Calculated properties

With DFT-r2SCAN, we obtain for C3Hf4N [R-3m, No. 166] a bulk modulus of 252 GPa.

With r2SCAN+rVV10, we obtain for the (100) surface of Cu2SiTe4Zn [I-4, No. 82] a surface energy of 0.7 J/m2.

Calculations on ZnIn2Se4 [I-4] with G0W0 from r2SCAN, before the exciton yield a calculated band gap by G0W0, before the exciton of 2.21 eV.

Calculations on beta-moly disilicide [P6222, No. 180] with DFT-r2SCAN yield a density of 6.33 g/cm³, an energy above competing phases of 30 meV/atom and a cohesive energy of 5.43 eV/atom. When it is measured, the density is 6.29 g/cm³ (C40, hexagonal, X-ray).

Calculations on B3Ir2 [P63/mmc, No. 194] with DFT-r2SCAN yield a magnetic moment of 0.0 μB/atom.

Calculations on Fe5B2 [Cmmm] with DFT-r2SCAN yield a shear modulus of 123 GPa and a Young's modulus of 309 GPa.

With DFT-HSE06, we obtain for B1 sodium fluoride a calculated least direct gap of 8.73 eV. In the lab, NaF (Fm-3m) shows a band gap of 11.5 eV (approximate value).

With r2SCAN+DMFT at 600 K, paramagnetic, we obtain for Nb4O5 [I4/m, No. 87] (double counting: following, bands: r2scan, kelvin: 600) a paramagnet's gap by DMFT of 0.0 eV, a mass enhancement by DMFT of 1.14, an electronic heat capacity coefficient γ by DMFT, per formula unit of 7.9 mJ/(mol K²), a paramagnet's largest lasting local moment along one axis by DMFT of 0.10 μB and a largest instantaneous local moment along one axis by DMFT of 1.54 μB.

With DFT-r2SCAN, we obtain for Au3Ga4Sr [P4/mmm, No. 123] a density of 9.62 g/cm³, an energy above competing phases of 2 meV/atom, a cohesive energy of 3.41 eV/atom and a states at Fermi level of 0.34 per eV per atom.

Calculations on FeGe2 [I4/mcm] with DFT-r2SCAN yield a shear modulus of 88 GPa and a Young's modulus of 212 GPa.

With DFT-r2SCAN, we obtain for the (110) surface of B4Fe4Na [P42/n, No. 86] a surface energy of 1.7 J/m2.

With DFT-HSE06, we obtain for KNa2YBr6 [R3] a calculated band gap of 5.8 eV.

With evGW0 from r2SCAN, we obtain for tetralithium pyrophosphate (Li4P2O7) [P-1, No. 2] a least direct gap by evGW0 of 10.02 eV.

With DFT-r2SCAN, we obtain for Sb4Zr5 [P63/mcm, No. 193] a bulk modulus of 113 GPa.

With DFT-r2SCAN, we obtain for the (110) surface of In4Mn [Im-3m, No. 229] a work function of 4.1 eV.

Calculations on As4BeMgSi2 [I-4, No. 82] with r2SCAN, at 300 K with vibrations yield a volume at 300 K with vibrations by r2SCAN of 21.33 Å³ per atom.

With DFT-r2SCAN, we obtain for B2Co2Sc [I4/mmm, No. 139] a density of 6.07 g/cm³, a cohesive energy of 5.73 eV/atom and a states at Fermi level of 0.363 per eV per atom.

With DFT-r2SCAN, we obtain for lithium ruthenate (Li2RuO3) [C2/m, No. 12] (remark: the magnetic order is undecided) a magnetic moment of 0.0 μB/atom.

With HSE06, with r2SCAN's spin-orbit correction, we obtain for CdCu2GeSSe3 [Cm, No. 8] a calculated band gap in the cell of 1.03 eV.

With DFT-r2SCAN, we obtain for B1 rubidium iodide a shear modulus of 6 GPa and a Young's modulus of 14 GPa. In experiments on it, the shear modulus is 4.9 GPa (polycrystal, 298 K) and the Young's modulus is 13.04 GPa (NaCl structure, polycrystal, 298 K, Voigt-Reuss-Hill average of single-crystal constants, from single-crystal elastic constants).

With r2SCAN+rVV10, we obtain for SbSiSe [C2/m] a formation energy of -0.2 eV/atom.

With r2SCAN+U, we obtain for LuVO3 [Pnma] a density of 8.31 g/cm³ and an energy above competing phases of -21 meV/atom.

Calculations on GaInS2Te [Cmc21, No. 36] with HSE06+D3 yield a formation energy of -0.6 eV/atom.

Calculations on CuGa3Ni4 [P4/mmm, No. 123] with DFT-r2SCAN yield a magnetic moment of 0.0 μB/atom.

Calculations on Al4Ni2ZnZr [I4/mmm, No. 139] with DFT-r2SCAN yield a volume of 14 Å³/atom.

With r2SCAN+U, we obtain for olivine iron(III) phosphate [Pnma, No. 62] a density of 3.64 g/cm³. Measurements on FePO4 (Pnma) find a density of 3.69 g/cm³ (η, crystal structure).

With DFT-r2SCAN, we obtain for tetragonal LaC2 [I4/mmm] a bulk modulus of 97 GPa. Experimentally, it has a bulk modulus of 76.3 GPa (tetragonal CaC2-type, 300 K, synchrotron powder XRD in diamond anvil cell).

With DFT-r2SCAN, we obtain for BeAl2SiN4 [Pc] a density of 3.27 g/cm³, an energy above competing phases of 19 meV/atom and a cohesive energy of 5.85 eV/atom.

Calculations on H3NiTa [Cmcm, No. 63] with derived from the RPA on the volume (on r2SCAN's orbitals) yield a density by the RPA of 11.37 g/cm³.

Calculations on CeZrF7 [P21] with r2SCAN+rVV10 (remark: the magnetic order is undecided) yield a magnetic moment of 0.1 μB/atom.

Calculations on the (011) surface of BaMg2O3 [Immm] with DFT-r2SCAN yield a surface energy of 1.0 J/m2.

With r2SCAN+rVV10, we obtain for LiRh2Bi [Fm-3m] a magnetic moment of 0.0 μB/atom.